DFT results

| crystal | symmetry | case | theory | remark | result | lab value |
|---|---|---|---|---|---|---|
| hafnium ditelluride | - | sheet | PBE | - | DOS near EF (about ±0.2 eV) 0.243 states/eV per atom | - |
| La2RuAlO6 | P4/mmm | - | PBE | - | DOS near EF (about ±0.2 eV) 0.281 states/eV per atom; Voigt–Reuss–Hill shear modulus 73.98 GPa; VRH-averaged elastic modulus E 196.8 GPa; elastic constant C11 275.8 GPa; elastic constant C12 167.5 GPa; elastic constant C13 119.7 GPa | - |
| SrCd2Sb2 | #164 | - | PBE | - | DOS near EF (about ±0.2 eV) 0.029 states/eV per atom | - |
| MoSiC2 | #115 | - | PBE | - | DOS near EF (about ±0.2 eV) 0.674 states/eV per atom; average electron speed at the Fermi level 3.857 10⁵ m/s | - |
| InAlNSb | #8 | - | r2SCAN | doubtful | DOS near EF (about ±0.2 eV) 0.208 states/eV per atom | - |
| TiCo2Al | #123 | ε = -4.5% along [001], all other strain components zero | PBE | - | DOS near EF (about ±0.2 eV) 0.579 states/eV per atom; average electron speed at the Fermi level 2.952 10⁵ m/s; spin polarisation of the electronic states near the Fermi level 11.07 %; largest on-site spin moment 0.429 Bohr magnetons | unstrained TiCo2Al (Fm-3m): ordered moment 0.35 μB (for Co) |
| ordered In0.5GaAl0.5Se3 | #146 | biaxially strained by -1.6% in the (0001) plane | PBE | doubtful | DOS near EF (about ±0.2 eV) 0.011 states/eV per atom | - |
| L12 PdAu3 | #221 | -3% uniaxial strain parallel to [001] | TPSS | doubtful | DOS near EF (about ±0.2 eV) 0.310 states/eV per atom | - |